Computed values

Pd2Pt7AuAg in Cm, +1% biaxial strain in the (010) plane, other dimensions held; r2SCAN-L; density of states within about 0.4 eV of the Fermi level 1.310 states/eV per atom
CrN in I4/mmm; optB86b-vdW; density of states within about 0.4 eV of the Fermi level 0.782 states/eV per atom; largest spin moment on one atom 2.318 μB [measured: CrN (orthorhombic antiferromagnetic, Pnma): ordered moment 2.36 μB (for Cr, neutron diffraction)]
Co1 Pt1 Ru5 Ta5 in No. 44, shear strain of +6.75% between the [010] and [001] directions; HISS; density of states within about 0.4 eV of the Fermi level 0.413 states/eV per atom
Bi2 Co1 Fe1 O8 in No. 65; PBEsol (remark: doubtful: the run may have ended in a false, metastable or unconverged electronic or spin state); density of states within about 0.4 eV of the Fermi level 0.480 states/eV per atom; spin polarisation near the Fermi level -46.57 %; largest spin moment on one atom 1.972 μB
Co2 Fe1 Ni9 in No. 123; r²SCAN; density of states within about 0.4 eV of the Fermi level 0.951 states/eV per atom; spin polarisation near the Fermi level -70.76 %; elastic constant C11 224.5 GPa; elastic constant C12 244.6 GPa; elastic constant C13 166.4 GPa; elastic constant C33 307.1 GPa
Sc2CrCu9 in P4/mmm; r²SCAN; density of states within about 0.4 eV of the Fermi level 0.527 states/eV per atom; spin polarisation near the Fermi level -2.23 %; largest spin moment on one atom 3.608 μB
Al5 Co2 Ni2 Pt1 in No. 123; mBEEF; density of states within about 0.4 eV of the Fermi level 0.422 states/eV per atom
Ni2In in Pnma, +1.5% uniaxial strain along [001]; AM05; density of states within about 0.4 eV of the Fermi level 0.825 states/eV per atom
cubic perovskite BaBiO3, pressure: 4.5 GPa; PBEsol (remark: doubtful: the cells may differ in a second way, such as a distortion that only some of them made, so their differences needn't come from the stated change); density of states within about 0.4 eV of the Fermi level 0.141 states/eV per atom
Fe3 Ru5 in No. 10; HSE06; density of states within about 0.4 eV of the Fermi level 0.673 states/eV per atom; spin polarisation near the Fermi level -6.83 %; largest spin moment on one atom 3.304 μB
C4 Nb2 Si1 Ta1 in No. 156, P3m1-ordered, unlike-pair fraction 40%; BEEF-vdW; density of states within about 0.4 eV of the Fermi level 0.419 states/eV per atom
Ag2 Au9 Cu1 in No. 12; r²SCAN; density of states within about 0.4 eV of the Fermi level 0.260 states/eV per atom
Co1 Mo1 Si4 in No. 166; PBEsol; density of states within about 0.4 eV of the Fermi level 0.380 states/eV per atom
Ba3 Hf1 O9 Sc2 in No. 164, -1% isotropic strain within the (0001) plane; vdW-DF-cx; density of states within about 0.4 eV of the Fermi level 0.785 states/eV per atom; energy relative to the unstrained cell 2.160 meV/atom; mean in-plane stress, positive in tension -2.459 GPa
Ni2 Pt7 in No. 162, ferromagnetic; PBEsol+SOC; density of states within about 0.4 eV of the Fermi level 1.450 states/eV per atom; largest spin moment on one atom 0.736 μB; largest orbital moment on one atom, in size 0.120 μB
Cu1 Pt12 Re3 in No. 123, shear strain of +4.5% between the [001] and [100] directions; PBEsol; density of states within about 0.4 eV of the Fermi level 1.140 states/eV per atom; energy relative to the unstrained cell 12.80 meV/atom; shear stress 6.259 GPa
Ti2MoWAg6Al6 in Fmmm, -1.2% uniaxial strain along [010]; PBEsol; density of states within about 0.4 eV of the Fermi level 0.710 states/eV per atom; energy relative to the unstrained cell 1.041 meV/atom; uniaxial stress, positive in tension -1.574 GPa
Au1 Cd2 In2 Ru1 in No. 123; LDA (remark: doubtful); density of states within about 0.4 eV of the Fermi level 0.540 states/eV per atom
TiNi3Ge2 in P63/mmc, -0.8% uniaxial strain along [0001]; LDA; density of states within about 0.4 eV of the Fermi level 0.708 states/eV per atom
Hf3ZrSe3Te5 in P3m1, at 3 GPa; N12-SX; density of states within about 0.4 eV of the Fermi level 0.155 states/eV per atom
Cd1 Ge2 Mg1 Rh8 Zn4 in No. 139; optPBE-vdW; density of states within about 0.4 eV of the Fermi level 0.380 states/eV per atom
Cu1 Ga4 Mn1 Se8 in No. 160; r2SCAN+rVV10; density of states within about 0.4 eV of the Fermi level 0.168 states/eV per atom; spin polarisation near the Fermi level 77.76 %; largest spin moment on one atom 4.048 μB
Ge7 Pb3 Sn6 in No. 6, pressure: 2 GPa; PBEsol; density of states within about 0.4 eV of the Fermi level 0.214 states/eV per atom
Nb6MoPd in Fmmm; PBEsol; density of states within about 0.4 eV of the Fermi level 0.855 states/eV per atom
ScTiPbN in P63mc; r²SCAN; density of states within about 0.4 eV of the Fermi level 0.533 states/eV per atom
Y4Sb3Bi in P2/c; HSE06; density of states within about 0.4 eV of the Fermi level 0.089 states/eV per atom
Sc2RuAu in P4/mmm; TASK; density of states within about 0.4 eV of the Fermi level 0.474 states/eV per atom
Ba1 Si4 Y1 in No. 191; LDA; density of states within about 0.4 eV of the Fermi level 0.474 states/eV per atom
Mg6ZnAl in Amm2; PBEsol; density of states within about 0.4 eV of the Fermi level 0.393 states/eV per atom; energy relative to the P4/mmm order 0.446 meV/atom
Mo3 S7 Ta1 Te1 in No. 6; rev-vdW-DF2; density of states within about 0.4 eV of the Fermi level 0.348 states/eV per atom
Ba2MnN3 in P-1, on the lattice of Ca2MnN3; PBEsol; density of states within about 0.4 eV of the Fermi level 0.325 states/eV per atom
Ga1 O4 Ru1 in No. 14; rMS-RPBEl; density of states within about 0.4 eV of the Fermi level 0.463 states/eV per atom; spin polarisation near the Fermi level -10.55 %; largest spin moment on one atom 0.728 μB